Calculated properties

## Al3GaO4 (P1, #1), [001] axis strained uniaxially by -1.2%
SCAN+rVV10 results
total energy per atom referenced to zero strain: 0.984 meV per atom
σ (uniaxial, tension positive): -1.653 GPa

## Mn2OSe (I-42d, #122)
hybrid DFT (HSE06) results
remark: not the ground state
hole eff. mass (directional harmonic avg.): 0.463 m_e
highest spin moment of any atom: 4.304 μ_B

## rhombohedral MoS2, [1-100]–[0001] shear strain: +3.6%
HSE06+D3 results
computed E_gap: 1.57 eV

## LaCoNiAs2 (I-4m2, #119), [001] axis strained uniaxially by -1%
DFT-PBEsol results
remark: without LO-TO splitting
highest Γ-point phonon frequency: 253 cm^-1

## Hf7ZrAl4 (Cm, #8)
HISS results
atomic volume: 20.5 A^3/atom

## Ru4Zn3NiP4 (P-43m, #215)
PBEsol+DMFT results
largest screened d-shell local moment in the paramagnetic phase: 0.100 μ_B
max. d-shell μ_inst: 1.458 μ_B
QP mass enhancement: 1.160

## SnTi2Te6 (C2/m, #12)
revTPSS results
remark: doubtful
average DOS within approximately ±0.2 eV of the Fermi level: 0.460 states/eV per atom

## NiSn4 (I4/mmm)
DFT (r2SCAN) results
average DOS within approximately ±0.2 eV of the Fermi level: 0.458 states/eV per atom

## GdFClI (R3m)
rVV10 results
computed E_gap: 0.99 eV

## Cs3LuBrCl5 (P1, #1)
DFT (r2SCAN) results
E_f: -2.42 eV/atom

## Cu2Sb-type MnGeAl (P4/nmm)
PBEsol+SOC results
computed E_gap: 0.00 eV
measured: band gap 0 eV (metallic, no gap)

## LiCo2GaS4 (I-42m, #121)
hybrid DFT (HSE06) results
lowest q = 0 optical phonon frequency ν_opt (minus sign if imaginary): 122.9 cm^-1